Simulation summary

With PBE+D3(BJ), we obtain for WVS₂Se₂ [#156] ((0001) plane strained biaxially by +2%) a density of states N(E) averaged over approximately E_F ± 0.2 eV of 0.298 states/eV per atom, a near-E_F spin polarization of -49.73 %, a largest local spin magnetic moment μ_spin of 0.754 Bohr magnetons, a strain-induced change in total energy of 10.21 meV/atom and an average of the two in-plane principal stresses (tension taken as positive) of 4.414 GPa. With PBEsol, we obtain for FeCd₁₃ [#12] (-3% [010] uniaxial strain) a lattice parameter a of 11.96 Å, a lattice parameter b of 8.161 Å, a c-axis length of 5.813 Å, a density of 9.065 g/cm³, a mean NN distance of 2.857 Å and a minimum first-shell distance around Cd of 2.837 Å. With PBE, we obtain for NaNbO₃ (sodium niobate) [#160] a theoretical minimum direct energy gap of 3.424 eV. In experiments on NaNbO3 (Pbcm), the smallest direct gap is 4.45 eV (295 K, spectroscopic ellipsometry). With PBE, we obtain for TiN (titanium nitride) an incompressibility of 276 GPa. Measurements on it find a bulk modulus of 325 GPa (cubic).